DFT-r2SCAN gives tetragonal Hf₂ZrTiO₈ [I-42m] (+1% uniaxial strain along [110]) a cell parameter a of 5.007 Å, a unit-cell edge length c of 10.42 Å, a volumetric mass density of 7.940 g/cm3, a mean nearest-neighbour (NN) spacing of 1.970 Å, a distance from titanium to the closest atom in its first coordination shell of 1.847 Å and a longest Ti–neighbour distance in the first coordination sphere of 1.868 Å.

DFT-PBEsol gives InGaN2 [Cm] (+2.4% biaxial strain in the (010) plane) a cell parameter a of 12.73 Å, a lattice constant b of 3.285 Å, a unit-cell edge length c of 8.133 Å, a volumetric mass density of 6.446 g/cm3, a mean nearest-neighbour (NN) spacing of 2.020 Å and a distance from nitrogen to the closest atom in its first coordination shell of 1.965 Å.

DFT-PBEsol predicts that orthorhombic Cs₂CuNbSe₄ [Fddd] (at 0.5 GPa) has a cell parameter a of 5.706 Å, a lattice constant b of 14.26 Å, a unit-cell edge length c of 24.83 Å, a volumetric mass density of 4.853 g/cm3, a mean nearest-neighbour (NN) spacing of 2.709 Å and a distance from selenium to the closest atom in its first coordination shell of 2.407 Å. When Cs2CuNbSe4 (Fddd) is measured, a = 5.804, b = 14.486, c = 25.418 Å (293 K, X-ray diffraction, on the paper's own axes).

PBE+D3(BJ) gives orthorhombic Te₃O₄ [Pmmm] (at 8 GPa) a cell parameter a of 5.333 Å, a lattice constant b of 6.015 Å, a unit-cell edge length c of 8.243 Å, a volumetric mass density of 5.612 g/cm3, a mean nearest-neighbour (NN) spacing of 2.055 Å and a distance from tellurium to the closest atom in its first coordination shell of 1.969 Å.

PBE+U gives monoclinic CuNiAsO₄ [P2₁/c] a cell parameter a of 5.065 Å, a lattice constant b of 10.38 Å, a unit-cell edge length c of 8.511 Å and a β (conventional cell) of 121.9 °.

DFT-r2SCAN gives Ba2ZrTiO6 [Pmm2] (+0.75% uniaxial strain along [001]) a cell parameter a of 4.111 Å, a lattice constant b of 8.127 Å, a unit-cell edge length c of 4.207 Å, a volumetric mass density of 6.022 g/cm3, a mean nearest-neighbour (NN) spacing of 2.146 Å and a distance from barium to the closest atom in its first coordination shell of 2.826 Å.

DFT-r2SCAN gives rhombohedral GST-124 (GeSb₂Te₄) [R-3m] a cell parameter a of 4.294 Å, a unit-cell edge length c of 39.27 Å, a volumetric mass density of 6.566 g/cm3 and a mean nearest-neighbour (NN) spacing of 3.004 Å. Measurements on it find a = 4.25, c = 41 Å (trigonal) and a density of 6.467 g/cm³ (stable, layered, calculated from lattice parameters).

DFT-PBEsol gives orthorhombic RbYCdN₂ [P222] a cell parameter a of 5.895 Å, a lattice constant b of 6.120 Å, a unit-cell edge length c of 6.681 Å, a volumetric mass density of 4.338 g/cm3, a mean nearest-neighbour (NN) spacing of 2.473 Å and a distance from cadmium to the closest atom in its first coordination shell of 2.370 Å.